DFT results

crystal & symmetry & system & method & volume [A^3/atom] & measured \\
\hline
triclinic La7YAg8O16 & P-1 & - & r2SCANh & 19 & - \\
hexagonal ZnTi3N2 & P63/mmc & - & DFT (PBEsol) & 12 & - \\
tetragonal Fe3Ni2 & P4/mmm & - & r2SCAN meta-GGA & 11 & - \\
cubic YGe64 & P-43m & - & r2SCAN meta-GGA & 23 & - \\
orthorhombic SrGaP & Pnma & - & HSE06 hybrid DFT & 24 & - \\
cubic Fe64SnSi63 & Pm-3m & - & r2SCAN meta-GGA & 10 & - \\
rhombohedral Ba7Al10 & R-3m & - & r2SCAN meta-GGA & 31 & - \\
Hf35Cu & P-6m2 & no spin & r2SCAN meta-GGA & 22 & - \\
AgCuS & Cmcm & - & HSEsol & 18 & volume 18.00 Å³/atom (diffraction) \\
hexagonal LaSeF & P63/mmc & - & r2SCAN meta-GGA & 21 & - \\
hexagonal Nb2Fe3Co & P63/mmc & - & r2SCAN meta-GGA & 14 & - \\
monoclinic Sr2AgGe2 & C2/m & - & r2SCAN meta-GGA & 27 & - \\
CuPt-ordered GaAlAs2 & R3m & - & r2SCAN meta-GGA & 23 & - \\
monoclinic HgZn2Te3 & Cc & - & r2SCAN+rVV10 & 30 & - \\
SrTi(BO3)2 & R-3 & - & r2SCAN meta-GGA & 11 & - \\
triclinic LiMnO(PO4) & P-1 & - & r2SCAN+U & 10 & - \\